With PW91, we obtain for NbWC [Pmn21] (lattice parameters set to VWC values) a DOS within ~0.2 eV of E_F of 0.379 states/eV per atom.
Calculations on cubic zirconium(III) nitride with LDA yield an average volume per atom of 12 Å3/atom. In the lab, it shows a volume of 11.99 Å³/atom (diffraction).
Calculations on BeZnS2 [P-4m2] with SCAN (remark: doubtful: it includes the strain energy of another functional's geometry) yield a formation energy of -1.1 eV atom⁻¹.
Calculations on perovskite potassium vanadium trifluoride with MACE-MPA-0+D3(BJ) (machine-learned potential) (remark: not the ground state) yield a wavenumber of the lowest-lying optical phonon at the Brillouin zone centre (negative if imaginary) of 95.12 1/cm.
With PBEsol, we obtain for Al2Cu [Immm] (remark: without LO-TO splitting) an ω_max(Γ) of 347 1/cm.
With PET-OMAD-S (machine-learned potential), we obtain for Ta2VB6 [R-3m] a formation energy of -0.7 eV atom⁻¹.
Calculations on TaNbC [P3m1] with r2SCAN yield a B_0 of 253 GPa.
With r2SCAN, we obtain for Cu3TaS4 [I-42m] a Voigt–Reuss–Hill shear modulus of 23.02 GPa, a VRH-averaged elastic modulus E of 63.36 GPa, a c11 of 108.4 GPa, a c12 of 73.74 GPa and a c13 of 73.64 GPa.
Calculations on zinc-blende boron monophosphide [F-43m] with HSE06@PBE yield a calculated min. direct gap of 4.308 eV. In the lab, BP (F-43m) shows a smallest direct gap of 4.25 eV (film, photo- and electroreflectance).
With rSCAN, we obtain for ScInN2 [P-4m2] ((001)-plane biaxial strain: +1%) an average volume per atom of 15 Å3/atom.
With PBEsol, we obtain for K4Mg4SbP3 [I4mm] a static dielectric constant ε_0 of 12.
With MACE-MPA-0+D3(BJ) (machine-learned potential), we obtain for YAlN2 [P3m1] (remark: without LO-TO splitting) an ω_max(Γ) of 677 1/cm.
With MS2, we obtain for Au2BiSn [P-6m2] a DOS within ~0.2 eV of E_F of 0.447 states/eV per atom.
With PET-OMAD-S (machine-learned potential), we obtain for BPS4 (boron thiophosphate) [I-4] a wavenumber of the lowest-lying optical phonon at the Brillouin zone centre (negative if imaginary) of 120.1 1/cm, a Tr(κ_L)/3 at room temperature of 15.43 W/m·K, a basal-plane (⊥ c) lattice thermal conductivity at room temperature of 14.62 W/m·K, a κ_L along the c axis at room temperature of 17.03 W/m·K and an isotopically pure lattice thermal conductivity κ_pure at room temperature, averaged over x, y and z of 15.66 W/m·K.
Calculations on SrGaGeH [P3m1] with GW (G₀W₀@PBE) yield a calculated energy gap of 0.9 eV.
With CHGNet 0.3.0 (machine-learned potential), we obtain for alpha-germanium(II) telluride ((11-20)-plane biaxial strain: +2%) (remark: doubtful) a wavenumber of the lowest-lying optical phonon at the Brillouin zone centre (negative if imaginary) of 49.77 1/cm.
With PBEsol, we obtain for Zn2STe [R3m] a calculated energy gap of 0.2 eV. Measurements on ZnS0.5Te0.5 (alloy) find a band gap of 2.36 eV.
With PET-OMAD-S (machine-learned potential), we obtain for Sc2Al5Rh [I4/mmm] a B_0 of 103 GPa.
With LAK, we obtain for hexagonal La2O2S [P-3m1] a calculated energy gap of 3.5 eV.
With LDA, we obtain for YNi2 [Fd-3m] a B_0 of 147 GPa.
With PBEsol, we obtain for Sc3InN4 [Pm-3m] an average volume per atom of 12 Å3/atom.
With LDA, we obtain for MgZnO2 [P4/mmm] a calculated energy gap of 1.6 eV. Measurements on MgZnO2 (alloy, P63mc) find a band gap of 4.5 eV (film).
Calculations on T2-MgAl2C2 [P-3m1] with PBEsol yield an a-axis lattice constant of 3.375 Å, a cell length c of 5.772 Å, a density ρ of 2.983 g/cc, an average nearest-neighbor distance ⟨d_NN⟩ of 2.101 Å, a shortest center-to-vertex distance in the C coordination polyhedron of 2.003 Å and a longest C–neighbour distance in the first coordination sphere of 2.198 Å. As measured, MgAl2C2 (P-3m1) has a = 3.377 Å.
With PBEsol, we obtain for HgTe [F-43m] a B_0 of 42 GPa. As measured, it has a bulk modulus of 47.59 GPa.